Calculated properties

LDA+U gives tetragonal beryllium mercury zinc sulfide (Be2Hg2ZnS5) [No. 119] a calculated band gap of 1.0 eV.
GW (G0W0@PBEsol) gives tetragonal Cd2SeS [No. 115] a calculated band gap of 1.5 eV.
HSE06 gives rhombohedral barium nickel oxide (Ba3NiO4) [No. 167] (under uniaxial strain of +2.4% in the [11-20] direction) a calculated band gap of 3.5 eV.
LDA gives trigonal cesium tin lead antimonide (Cs4Sn3PbSb4) [No. 156] ((10-10)-plane biaxial strain: -1.6%) a calculated band gap of 0.4 eV.
r2SCAN0 predicts that rhombohedral Al5PAs3Sb [No. 160] has a calculated band gap of 1.9 eV.
HSE06 gives monoclinic hafnium zirconium carbide (HfZr2C2) [No. 12] a calculated band gap of 0.0 eV.
r2SCAN gives triclinic MoLuO4Br [No. 2] (uniaxial ε_[001] = +1.6%, ε_⊥ = 0) a calculated band gap of 2.3 eV.
HSE06 predicts that tetragonal beryllium zinc sulfide (BeZnS2) [No. 122] has a calculated band gap of 4.2 eV.
r2SCAN predicts that orthorhombic tungsten trioxide [No. 57] (uniaxial ε_[100] = +1.5%, ε_⊥ = 0) has a calculated band gap of 1.7 eV. Experimentally, unstrained WO3 (monoclinic, P21/c) has a band gap of 2.8 eV.
HSE12s predicts that tetragonal Ca-Ta-Ir-Al compound CaTaIr2Al [No. 119] (using the CaZrIr2Al cell parameters) has a calculated band gap of 0.0 eV.
RS-DDH predicts that ThOHF [R-3m] has a calculated band gap of 6.5 eV.
M06-2X gives orthorhombic Sn2Cs2Cl5I [No. 38] a calculated band gap of 4.2 eV.
HSE06 gives tetragonal tungsten silicide (W3Si4) [No. 139] (shear strain of +3.38% between the [110] and [001] directions) a calculated band gap of 0.0 eV.
LDA predicts that V3S2 [I4/mmm] (at 3 GPa) has a calculated band gap of 0.0 eV.
HSE06 predicts that cubic Nb-W compound NbW [No. 227] (under uniaxial strain of -2% in the [001] direction) has a calculated band gap of 0.0 eV.
r2SCAN gives rhombohedral lanthanum lutetium sulfide (LaLuS2) [No. 166] a calculated band gap of 0.0 eV.
HISS predicts that monoclinic K2TeSe3 [No. 9] has a calculated band gap of 2.9 eV.
HSE06 predicts that rhombohedral Cd3Sb2S4Te2 [No. 166] has a calculated band gap of 0.9 eV.
M08-SO gives triclinic LaSeO3F [No. 2] a calculated band gap of 8.1 eV.
HSE06 gives alpha-germanium selenide [No. 62] (under uniaxial strain of +0.5% in the [010] direction) a calculated band gap of 1.5 eV. Measurements on unstrained GeSe (Pnma) find a band gap of 1.0 eV (single crystal, optical absorption).
DD-RSH-CAM predicts that monoclinic rubidium actinium bismuth sulfide (Rb2AcBiS4) [No. 10] (external pressure of 2 GPa) has a calculated band gap of 3.1 eV.
HSE06 gives trigonal molybdenum aluminum silicide (MoAlSi) [No. 153] (using the TaAlSi cell parameters) a calculated band gap of 0.0 eV.
evGW@r2SCAN predicts that h-boron nitride has a calculated band gap of 6.7 eV. In experiments on BN (P63/mmc), the band gap is 5.9 eV (hexagonal, direct).
LC-ωPBE predicts that hexagonal Al4SiC4 (uniaxial ε_[11-20] = +2.25%, ε_⊥ = 0) has a calculated band gap of 6.5 eV. In the lab, unstrained Al4SiC4 (hexagonal, P63mc) shows a band gap of 2.4 eV (single crystal, UV-Vis-NIR transmittance).
PBEsol+U gives orthorhombic magnesium copper oxide (MgCuO2) [No. 67] (under uniaxial strain of -3% in the [010] direction) a calculated band gap of 0.0 eV.
mTASK predicts that trigonal Cd2OTe [No. 156] (external pressure of 1 GPa) has a calculated band gap of 0.0 eV.
HSE06 gives rhombohedral SrClBr [No. 166] ((11-20) biaxial strain, ε_∥ = +1%, ε_⊥ = 0) a calculated band gap of 5.8 eV.
WC gives orthorhombic TaRb3Te2Po2 [No. 42] a calculated band gap of 1.2 eV.
HISS gives FeNi4 [I4/m] (remark: doubtful: it relaxed to a cell whose proportions differ from the given one's by over 8%) a calculated band gap of 0.0 eV.
PBEsol gives rhombohedral scandium magnesium oxide (Sc2MgO4) [No. 160] a calculated band gap of 2.9 eV.
vdW-DF2 predicts that Co2Fe [C2/c] (-1.2% uniaxial strain along [010]) has a calculated band gap of 0.0 eV.
HSE12s predicts that tetragonal zinc indium tin phosphide (ZnIn2SnP4) [No. 121] has a calculated band gap of 1.6 eV.